DFT results

1. BaCa$_{3}$S$_{4}$ (Cmmm), chemically ordered, P2/m: hybrid DFT (HSE06) unit cell dimension a 8.354 Å, unit-cell parameter b 11.79 Å, lattice parameter c 4.161 Å, D$_{calc}$ 3.126 g/cm^3, mean distance to the closest neighbouring atom 2.896 Å
2. MgHf$_{2}$Pt$_{4}$Zn (R$\bar{3}$m), +1.2% [0001] uniaxial strain: DFT (r2SCAN) unit cell dimension a 4.532 Å, lattice parameter c 22.53 Å, D$_{calc}$ 15.26 g/cm^3, mean distance to the closest neighbouring atom 2.772 Å, shortest center-to-vertex distance in the Mg coordination polyhedron 2.771 Å, longest Mg–X distance (X = first-shell neighbor) 2.824 Å
3. Ag$_{2}$Zn$_{5}$Al (Pbam), (010)-plane biaxial strain: +2%: DFT (r2SCAN) unit cell dimension a 5.769 Å, unit-cell parameter b 10.71 Å, lattice parameter c 4.011 Å, D$_{calc}$ 7.638 g/cm^3, mean distance to the closest neighbouring atom 2.671 Å, shortest center-to-vertex distance in the Zn coordination polyhedron 2.670 Å
4. Sr2NiPdSe4 (C2/m): DFT (r2SCAN) unit cell dimension a 10.47 Å, unit-cell parameter b 6.962 Å, lattice parameter c 5.570 Å, D$_{calc}$ 5.368 g/cm^3, mean distance to the closest neighbouring atom 2.568 Å, interaxial angle β in the conventional cell 91.32 degrees
5. Fe$_{3}$C (R$\bar{3}$c), parallel magnetic moments: DFT (PBEsol) unit cell dimension a 4.559 Å, lattice parameter c 12.81 Å, D$_{calc}$ 7.758 g/cm^3, mean distance to the closest neighbouring atom 1.884 Å [lab value: Fe3C (cementite, Pnma): density = 7.66 g/cm³ (specific gravity, phase in cast iron)]
6. Sc2SeTe2 (R-3m), +2.4% biaxial strain in the (0001) plane: r2SCAN+rVV10 unit cell dimension a 4.091 Å, lattice parameter c 29.40 Å, D$_{calc}$ 4.958 g/cm^3, mean distance to the closest neighbouring atom 2.847 Å, shortest center-to-vertex distance in the Sc coordination polyhedron 2.834 Å, longest Sc–X distance (X = first-shell neighbor) 2.899 Å
7. 1T-TaS$_{2}$: r2SCAN+D3(BJ) unit cell dimension a 3.364 Å, lattice parameter c 5.922 Å, D$_{calc}$ 7.013 g/cm^3, mean distance to the closest neighbouring atom 2.465 Å, shortest center-to-vertex distance in the S coordination polyhedron 2.465 Å, longest S–X distance (X = first-shell neighbor) 2.465 Å [lab value: a = 3.367, c = 5.902 Å (powder XRD), density = 7.16 g/cm³ (1s, x-ray)]
8. Fe$_{2}$Co$_{3}$Ga (P$\bar{3}$m1), (0001)-plane biaxial strain: +1%: DFT (PBEsol) unit cell dimension a 4.013 Å, lattice parameter c 9.702 Å, D$_{calc}$ 8.793 g/cm^3, mean distance to the closest neighbouring atom 2.406 Å, shortest center-to-vertex distance in the Co coordination polyhedron 2.386 Å, longest Co–X distance (X = first-shell neighbor) 2.825 Å
9. Si7Ge2Sn5 (R3m): DFT (r2SCAN) unit cell dimension a 4.160 Å, lattice parameter c 71.35 Å, D$_{calc}$ 4.358 g/cm^3, mean distance to the closest neighbouring atom 2.477 Å, shortest center-to-vertex distance in the Si coordination polyhedron 2.344 Å, longest Si–X distance (X = first-shell neighbor) 2.597 Å
10. α-GeSe (Pnma), (001)-plane biaxial strain: -1.5%: r2SCAN+rVV10 unit cell dimension a 10.84 Å, unit-cell parameter b 3.748 Å, lattice parameter c 4.619 Å, D$_{calc}$ 5.365 g/cm^3, mean distance to the closest neighbouring atom 2.549 Å, shortest center-to-vertex distance in the Se coordination polyhedron 2.549 Å [lab value: GeSe (orthorhombic layered alpha phase, Pnma): a = 10.84 Å (powder, Pnma setting, X-ray diffraction reference card, on the paper's own axes); unstrained GeSe (orthorhombic, Pnma): density = 5.52 g/cm³]
11. Zr$_{4}$Co$_{3}$NiSi$_{4}$ (I$\bar{4}$2m), (001)-plane biaxial strain: +1%: DFT (PBEsol) unit cell dimension a 5.815 Å, lattice parameter c 11.42 Å, D$_{calc}$ 6.131 g/cm^3, mean distance to the closest neighbouring atom 2.494 Å, shortest center-to-vertex distance in the Co coordination polyhedron 2.489 Å, longest Co–X distance (X = first-shell neighbor) 2.506 Å
12. La6SbBi5 (C2/m), +0.75% uniaxial strain along [100]: DFT (r2SCAN) unit cell dimension a 8.193 Å, unit-cell parameter b 14.07 Å, lattice parameter c 8.112 Å, D$_{calc}$ 7.537 g/cm^3, mean distance to the closest neighbouring atom 3.310 Å, shortest center-to-vertex distance in the Sb coordination polyhedron 3.298 Å
13. Ga$_{3}$Al$_{3}$Sb$_{2}$PAs$_{3}$ (Cm), +1.5% [100] uniaxial strain: hybrid DFT (HSE06) unit cell dimension a 7.198 Å, unit-cell parameter b 12.24 Å, lattice parameter c 7.101 Å, D$_{calc}$ 4.460 g/cm^3, mean distance to the closest neighbouring atom 2.461 Å, shortest center-to-vertex distance in the P coordination polyhedron 2.365 Å
14. Ni2CuSe6 (C2/m): r2SCAN+D3(BJ) unit cell dimension a 11.06 Å, unit-cell parameter b 3.527 Å, lattice parameter c 8.439 Å, D$_{calc}$ 6.649 g/cm^3, mean distance to the closest neighbouring atom 2.388 Å, interaxial angle β in the conventional cell 96.51 degrees
15. Sr2Mg2ZnHg3Si4 (P1), Cm order with 39% unlike pairs: DFT (PBEsol) unit cell dimension a 4.378 Å, unit-cell parameter b 7.588 Å, lattice parameter c 8.842 Å, D$_{calc}$ 6.524 g/cm^3, mean distance to the closest neighbouring atom 2.692 Å
16. CdSn$_{4}$Se$_{5}$ (I4/m), (001)-plane biaxial strain: -1.5%: DFT (PBEsol) unit cell dimension a 9.155 Å, lattice parameter c 5.936 Å, D$_{calc}$ 6.555 g/cm^3, mean distance to the closest neighbouring atom 2.834 Å, shortest center-to-vertex distance in the Sn coordination polyhedron 2.879 Å, longest Sn–X distance (X = first-shell neighbor) 3.016 Å
17. CdGePAs (Cc): hybrid DFT (HSE06) unit cell dimension a 8.305 Å, unit-cell parameter b 8.304 Å, lattice parameter c 6.873 Å, D$_{calc}$ 5.069 g/cm^3, mean distance to the closest neighbouring atom 2.420 Å
18. Li$_{6}$AsSb (P$\bar{6}$m2): DFT (PBEsol) unit cell dimension a 4.496 Å, lattice parameter c 8.002 Å, D$_{calc}$ 2.825 g/cm^3, mean distance to the closest neighbouring atom 2.583 Å
19. Sn$_{5}$SiC$_{4}$ (Cm): DFT (r2SCAN) unit cell dimension a 10.43 Å, unit-cell parameter b 3.540 Å, lattice parameter c 9.899 Å, D$_{calc}$ 6.415 g/cm^3, mean distance to the closest neighbouring atom 2.045 Å, interaxial angle β in the conventional cell 108.4 degrees
20. TaTiCo$_{2}$ (P4/mmm): DFT (r2SCAN) unit cell dimension a 4.363 Å, lattice parameter c 2.834 Å, D$_{calc}$ 10.67 g/cm^3, mean distance to the closest neighbouring atom 2.601 Å, shortest center-to-vertex distance in the Ta coordination polyhedron 2.601 Å, longest Ta–X distance (X = first-shell neighbor) 3.085 Å
21. MgZn$_{5}$O$_{6}$ (C222): DFT (r2SCAN) unit cell dimension a 4.557 Å, unit-cell parameter b 13.67 Å, lattice parameter c 4.568 Å, D$_{calc}$ 5.220 g/cm^3, mean distance to the closest neighbouring atom 1.970 Å, shortest center-to-vertex distance in the O coordination polyhedron 1.960 Å
22. In2GaAs3 (C2/m), +1% biaxial strain in the (001) plane: DFT (PBEsol) unit cell dimension a 5.727 Å, unit-cell parameter b 5.598 Å, lattice parameter c 16.55 Å, D$_{calc}$ 6.564 g/cm^3, mean distance to the closest neighbouring atom 2.659 Å, shortest center-to-vertex distance in the Ga coordination polyhedron 2.717 Å
23. CuZr (Cm), -1.5% uniaxial strain along [001]: DFT (r2SCAN) unit cell dimension a 6.598 Å, unit-cell parameter b 8.269 Å, lattice parameter c 5.194 Å, D$_{calc}$ 7.418 g/cm^3, mean distance to the closest neighbouring atom 2.628 Å, shortest center-to-vertex distance in the Zr coordination polyhedron 2.638 Å [lab value: unstrained CuZr (amorphous): density = 7.3 g/cm³]
24. CaHfNa2Te4 (#10), (010) biaxial strain, ε = +2%: hybrid DFT (HSE06) unit cell dimension a 7.764 Å, unit-cell parameter b 4.265 Å, lattice parameter c 8.017 Å, D$_{calc}$ 5.092 g/cm^3, mean distance to the closest neighbouring atom 3.041 Å, shortest center-to-vertex distance in the Hf coordination polyhedron 2.907 Å
25. ZrAl3-type Pd$_{3}$In (I4/mmm), (110)-plane biaxial strain: -1.5%: DFT (r2SCAN) unit cell dimension a 4.097 Å, lattice parameter c 15.13 Å, D$_{calc}$ 11.36 g/cm^3, mean distance to the closest neighbouring atom 2.784 Å, shortest center-to-vertex distance in the In coordination polyhedron 2.786 Å, longest In–X distance (X = first-shell neighbor) 2.945 Å
26. C16H11BrO (P21/c): HSE06+D3 unit cell dimension a 9.143 Å, lattice parameter c 17.61 Å, D$_{calc}$ 1.615 g/cm^3, mean distance to the closest neighbouring atom 1.176 Å, interaxial angle β in the conventional cell 110.8 degrees, shortest center-to-vertex distance in the H coordination polyhedron 1.081 Å
27. ZrPdAuTl (F$\bar{4}$3m): DFT (r2SCAN) unit cell dimension a 6.731 Å, D$_{calc}$ 13.05 g/cm^3, mean distance to the closest neighbouring atom 2.914 Å
28. TiNi$_{3}$ (Pmmn), pressure: 5 GPa: DFT (r2SCAN) unit cell dimension a 4.041 Å, unit-cell parameter b 5.017 Å, lattice parameter c 4.429 Å, D$_{calc}$ 8.283 g/cm^3, mean distance to the closest neighbouring atom 2.475 Å, shortest center-to-vertex distance in the Ti coordination polyhedron 2.511 Å
29. Cu$_{2}$NbVO$_{6}$ (R3): DFT (r2SCAN) unit cell dimension a 5.090 Å, lattice parameter c 14.15 Å, D$_{calc}$ 5.758 g/cm^3, mean distance to the closest neighbouring atom 1.891 Å, shortest center-to-vertex distance in the Cu coordination polyhedron 2.049 Å, longest Cu–X distance (X = first-shell neighbor) 2.292 Å
30. VNi5Cu2 (I4/mmm): DFT (r2SCAN) unit cell dimension a 3.556 Å, lattice parameter c 13.79 Å, D$_{calc}$ 8.975 g/cm^3, mean distance to the closest neighbouring atom 2.460 Å, shortest center-to-vertex distance in the Ni coordination polyhedron 2.451 Å, longest Ni–X distance (X = first-shell neighbor) 2.518 Å
31. La$_{4}$IrO$_{7}$ (C2/m), pressure: 2 GPa: DFT (r2SCAN) unit cell dimension a 13.54 Å, unit-cell parameter b 3.937 Å, lattice parameter c 9.410 Å, D$_{calc}$ 7.792 g/cm^3, mean distance to the closest neighbouring atom 2.216 Å, shortest center-to-vertex distance in the O coordination polyhedron 1.968 Å
32. LaAuSe (P4/nmm): DFT (r2SCAN) unit cell dimension a 5.000 Å, lattice parameter c 6.891 Å, D$_{calc}$ 7.997 g/cm^3, mean distance to the closest neighbouring atom 2.963 Å